Simulation summary

Task: estimate the vdW-DF result for a 2D slab of VSe$_2$ (vanadium diselenide).
Answer: work function 5.40 eV

Task: estimate the PET-OMat-S (machine-learned potential) result for CuPt$_2$FeO$_4$ (copper platinum iron oxide) (C2/m, no. 12) (+3% biaxial strain in the (010) plane).
Answer: volume 12.0 Å³/atom

Q: What does PET-OMAD-S (machine-learned potential) give for MgZnSi$_2$O$_6$ (R3, no. 146)?
A: The volume is 8.9 Å³/atom.

Q: What does GFN1-xTB (tight binding) give for W$_4$Se$_7$Te (P3m1, no. 156) (-1% biaxial strain in the (0001) plane)?
A: The volume is 18.5 Å³/atom.

Q: What does LDA give for CaCu5-type lanthanum pentanickel (P6/mmm, no. 191) (-0.5% biaxial strain in the (0001) plane)?
A: The calculated band gap is 0.00 eV.
Experimentally, unstrained LaNi5 (P6/mmm) has a band gap of 0 eV (a metal, no gap).

Q: What does r²SCAN give for a sheet of ZnIn2S4?
A: The calculated band gap is 0.00 eV.

Q: What does PBE give for HfTa$_2$Nb$_2$C$_5$ (hafnium tantalum niobium carbide) (R$\bar{3}$m, no. 166) (-4.5% biaxial strain in the (0001) plane)?
A: The strain normal to the (0001) plane is 3.274 %.

Q: What does LDA give for NaZnHF$_2$ (Pmmm, no. 47)?
A: The formation energy is -1.91 eV/atom.

Task: estimate the PBE result for GaAlSb$_2$ (gallium aluminum antimonide) (Cm, no. 8) (remark: doubtful).
Answer: electron effective mass 0.14 m_e

Q: What does PBE give for BaAg$_2$Se$_2$ (barium silver selenide) (I4/mmm, no. 139) (-2% biaxial strain in the (001) plane) (remark: without LO-TO splitting)?
A: The highest zone-center phonon is 157 cm-1.

Task: estimate the r²SCAN+rVV10 result for HfSeTe (P-6m2) (-1.5% biaxial strain in the (0001) plane).
Answer: density of states within about 0.2 eV of the Fermi level 0.260 states/eV per atom

Q: What does PBEsol give for Sr3ZrTi2O9 (P4/mmm)?
A: The density is 5.198 g/cm³, the mean distance to the nearest neighbour is 2.121 Å, the lattice constant a is 3.995 Å, the lattice constant c is 11.89 Å and the mean distance from the Sr site to its 12 nearest neighbours is 2.818 Å.

Q: What does PBEsol give for BaSrTiZrO$_6$ (F$\bar{4}$3m, no. 216) (-1.6% biaxial strain in the (001) plane)?
A: The electron effective mass is 0.57 m_e.

Q: What does r²SCAN give for fcc scandium dihydride?
A: The density of states within about 0.2 eV of the Fermi level is 0.222 states/eV per atom and the mean Fermi velocity is 5.941 10⁵ m/s.

Task: estimate the PET-MAD-S 1.6+D3(BJ) (machine-learned potential) result for hexagonal gallium nitride (+1% biaxial strain in the (0001) plane, other dimensions held).
Answer: energy relative to the unstrained cell 3.309 meV/atom and mean in-plane stress, positive in tension 4.613 GPa

Q: What does PBE give for HfTiO$_4$ (hafnium titanate) (I$\bar{4}$m2, no. 119)?
A: The calculated band gap is 2.29 eV.
Experimentally, HfTiO4 (orthorhombic, Pbcn) has an optical gap of 3.42 eV (film, annealed, indirect allowed transition, XPS Hf:Ti 0.38:0.62, optical absorption).

Task: estimate the PBEsol result for Al$_3$AsSb$_2$ (P3m1, no. 156).
Answer: bulk modulus 58 GPa

Q: What does PBE give for the Ti-Pd-Ni compound Ti$_2$Pd$_3$Ni$_3$ (P6$_3$/mmc, no. 194)?
A: The magnetic moment is 0.00 μB/atom.

Q: What does r²SCAN give for Sn$_2$BiTaO$_6$ (tin bismuth tantalum oxide) (R$\bar{3}$, no. 148)?
A: The volume is 14.7 Å³/atom.

Task: estimate the PBE result for La4HfZr2O12 (R-3) (+2% uniaxial strain along [11-20], other dimensions held).
Answer: hole mass (harmonic mean over directions) 1.103 m_e

Task: estimate the rev-vdW-DF2 result for Cd$_2$SeS (P$\bar{4}$m2, no. 115).
Answer: elastic constant C33 61.93 GPa, elastic constant C44 21.21 GPa, Poisson's ratio (Hill average) 0.372, longitudinal speed of sound in a polycrystal 3.747 km/s, transverse speed of sound in a polycrystal 1.694 km/s and elastic Debye temperature 188.0 K

Q: What does LDA give for NbP (niobium phosphide) (Fm$\bar{3}$m, no. 225)?
A: The density of states within about 0.2 eV of the Fermi level is 0.758 states/eV per atom.

Task: estimate the LDA result for Zn$_4$S$_3$Se (Pm, no. 6).
Answer: hole mass (harmonic mean over directions) 0.397 m_e

Task: estimate the WC result for Mg2Cu (Fddd).
Answer: density of states within about 0.4 eV of the Fermi level 0.337 states/eV per atom

Task: estimate the EAM (force field) result for the Pt-Pd-Ni compound PtPdNi$_2$ (R3m, no. 160).
Answer: volume 13.0 Å³/atom

Q: What does PET-OMat-S (machine-learned potential) give for Ta$_5$P$_6$ (tantalum phosphide) (P6$_3$/mcm, no. 193) (+1% uniaxial strain along [11-20])?
A: The volume is 16.8 Å³/atom.

Q: What does rSCAN give for a 2D slab of MoSeTe (remark: doubtful)?
A: The ionization potential is 5.79 eV.

Q: What does PBEsol give for defect pyrochlore silver tantalate (-1.2% biaxial strain in the (110) plane)?
A: The calculated smallest direct gap is 1.386 eV.

Q: What does PET-OMAD-S (machine-learned potential) give for Zn$_5$SSe$_3$Te (Imm2, no. 44) (-1.6% biaxial strain in the (001) plane)?
A: The volume is 22.5 Å³/atom.

Q: What does PBEsol give for cubic BaTiO3 (Pm-3m)?
A: The lowest optical phonon at the zone centre (negative if imaginary) is -176.8 cm⁻¹, the mean electronic relative permittivity is 6.766, the long-wavelength refractive index (mean over directions) is 2.601 and the birefringence (extraordinary less ordinary index) is 0.000.
As measured, it has a refractive index of 2.4 (cubic perovskite, single crystal). As measured, BaTiO3 (P4mm) has a size of the birefringence of 0.097 (single crystal, at 450 nm). As measured, BaTiO3 (tetragonal perovskite, P4mm) has an electronic permittivity of 5.3 (single crystal, ellipsometry).

Q: What does MS2 give for Al$_2$PAs (R3m, no. 160)?
A: The electron effective mass is 0.33 m_e.

Q: What does optB86b-vdW give for ScTaS$_2$ (scandium tantalum sulfide) (P$\bar{3}$m1, no. 164) (remark: doubtful: it includes the strain energy of another functional's geometry)?
A: The formation energy is -1.44 eV/atom.